{"compound": "Mn₂O₃F", "space_group": "C2", "method": "r2SCAN+U", "net magnetic moment [μB per atom]": 1.2}
{"compound": "C6H4N4O3Zn", "space_group": "P21/c", "method": "r2SCAN+rVV10", "energy above hull [meV/atom]": 365, "cohesive energy [eV/atom]": 4.94, "density [g/cm³]": 2.20}
{"compound": "C₇H₁₃ClN₂O", "space_group": "P1̄", "method": "r2SCAN+rVV10", "volume [Å³ per atom]": 9, "experiment": "volume 9.50 Å³/atom (diffraction)"}
{"compound": "HfTiAuN", "space_group": "Cmcm", "method": "r2SCAN meta-GGA", "reflectance (450 nm) [%]": 49, "reflectance (550 nm) [%]": 51, "reflectance (633 nm) [%]": 54, "reflectance (650 nm) [%]": 55}
{"compound": "La₂Mg₁₆Pd", "space_group": "R3m", "method": "r2SCAN meta-GGA", "shear modulus [GPa]": 25.0, "Young's modulus [GPa]": 62.6, "Poisson ratio": 0.25, "density [g/cm³]": 2.83, "hydrostatic bulk modulus [GPa]": 41.8, "universal anisotropy index": 0.14}
{"compound": "LiNdSn", "space_group": "P6₃mc", "method": "r2SCAN meta-GGA", "unscreened plasma energy of free electrons [eV]": 1.64, "least unscreened plasma energy over polarisations [eV]": 1.46, "lowest plasmon [eV]": 12.54, "sunlight absorbed by an opaque piece [%]": 54, "daylight through a 10 nm film [%]": 33, "width of hyperbolic range [eV]": 0.00}
{"compound": "MgGa₄Al", "space_group": "P6̄m2", "method": "r2SCAN meta-GGA", "unscreened plasma energy of free electrons [eV]": 6.58, "least unscreened plasma energy over polarisations [eV]": 5.65, "lowest plasmon [eV]": 13.96, "plasmonic quality −ε1/ε2 at 633 nm": 0.54, "sunlight absorbed by an opaque piece [%]": 23, "daylight through a 10 nm film [%]": 7}
{"compound": "Fe5Pt6Ge", "space_group": "Immm", "method": "r2SCAN meta-GGA", "site moments (Ge) [μB]": -0.03}
{"compound": "LaY₃Pd₄", "space_group": "Pm", "method": "r2SCAN meta-GGA", "field gradient Vzz (La) [×10²¹ V/m²]": 9.03, "field gradient's asymmetry (La)": 0.20, "quadrupole coupling size (La) [MHz]": 45.0, "highest NQR line (La) [MHz]": 9.60}
{"compound": "Mn₂FeZnC", "space_group": "P4/mmm", "method": "r2SCAN meta-GGA", "plasma frequency [eV]": 2.38, "rms Fermi velocity [×10⁵ m/s]": 2.65, "resistivity times mean free path [×10⁻¹⁶ Ω m²]": 25.3, "lowest plasma frequency [eV]": 2.32, "highest plasma frequency [eV]": 2.49, "resistivity times mean free path along best axis [×10⁻¹⁶ Ω m²]": 24.4}
{"compound": "SrPtIn3", "space_group": "I4mm", "method": "r2SCAN meta-GGA", "unscreened plasma energy of free electrons [eV]": 5.50, "least unscreened plasma energy over polarisations [eV]": 5.35, "lowest plasmon [eV]": 10.83, "plasmonic quality −ε1/ε2 at 633 nm": 0.89, "sunlight absorbed by an opaque piece [%]": 35, "daylight through a 10 nm film [%]": 38}
{"compound": "MgCd2ZnO4", "space_group": "Imma", "method": "r2SCAN meta-GGA", "field gradient Vzz (Mg) [×10²¹ V/m²]": -0.60, "field gradient's asymmetry (Mg)": 0.03, "quadrupole coupling size (Mg) [MHz]": 2.89, "highest NQR line (Mg) [MHz]": 0.867, "field gradient Vzz (Zn) [×10²¹ V/m²]": -1.79, "field gradient's asymmetry (Zn)": 0.30}